formula	symmetry	system	experiment	functional	calculated Eg^dir [eV]
1T-SnSSe	-	-	-	GW (G0W0@PBE)	1.871
Ca4 O1 P2	I4/mmm	-	-	HSE06@PBE	2.474
WMoSeTe3	P3m1	-	-	HSE06	1.107
Cl6 Cs1 Ge1 Na1	F4̄3m	-0.8% biaxial strain in the (110) plane	-	HSE06@PBE	2.794
Ca1 O6 Sn2 Sr1	Amm2	-	-	SCAN	3.016
Al2 La1 Lu1 O6	I4̄2m	-	-	HSE06	5.371
chalcopyrite CuGaS₂	I4̄2d	started as I-42d	band gap = 2.53 eV	PW91	0.625
2H-WTe₂	-	-	-	HSE06@PBE	1.533
Hf1 O8 Zr3	P4̄m2	+0.75% biaxial strain in the (001) plane	-	GW (G0W0@PBE)	5.633
InGa3TeSe3	P3m1	-1.5% biaxial strain in the (0001) plane	-	PBE+D3(BJ)	0.666
Au1 Li1 O1	Fddd	-0.75% uniaxial strain along [100]	-	HSE06@PBE	1.408
Cd2SeS	P-4m2	-	-	PBEsol	0.684
Al5 As1 In2 P2 Sb4	Cm	-	-	HSE06+D3(BJ)-ATM	1.302
Pb2 S6 Ta1 Y1	C2/m	on the lattice of Pb2BiTaS6	-	PBE	0.860
YAlN2	P-4m2	-	-	PBEsol	2.168
Ga1 La1 O3	Imma	-	Ga1 La1 O3 (Pnma): band gap = 4.4 eV	HSEsol	5.292